formula & symmetry & system & theory & formation energy per atom [eV atom⁻¹] & observed \\
\hline
PdMg2Sb & F-43m, #216 & - & r²SCAN & -0.23 & - \\
Ba4Ra2O & C222, #21 & - & GGA-PBEsol & -0.71 & - \\
potassium bismuthate & Cmcm, #63 & - & r²SCAN & -1.26 & - \\
VTlO2F2 & P21, #4 & - & r²SCAN & -2.46 & - \\
PbCaLi2 & Fm-3m, #225 & - & r²SCAN & -0.52 & - \\
NiMgB & Pnma, #62 & - & r²SCAN & -0.20 & - \\
LaIrAs & I41md & - & r²SCAN & -1.17 & - \\
La3Tl4Ge & I4/mcm & - & r²SCAN & -0.62 & - \\
SrRa2Br6 & Immm, #71 & - & r2SCAN+rVV10 & -2.45 & - \\
CaBN & C2/m, #12 & - & r²SCAN & -1.03 & - \\
Tl8B2Se6BrCl & P3m1, #156 & - & r²SCAN & -0.48 & - \\
cubic sodium sulphide & - & - & r2SCAN+rVV10 & -1.27 & formation enthalpy -365 kJ/mol (298 K, thermochemical tables) \\
hexagonal lanthanum bromide & - & - & r2SCAN+rVV10 & -2.30 & formation enthalpy -904.3 kJ/mol (298.15 K, quoted from Cordfunke and Konings' critical assessment) \\
Ag3SBr4Cl & Cm, #8 & no spin & r2SCAN+rVV10 & -0.28 & - \\
Bi3NiZr5 & P63/mcm, #193 & - & r2SCAN+rVV10 & -0.54 & - \\
CdAuTh & P-62m, #189 & - & r²SCAN & -0.58 & - \\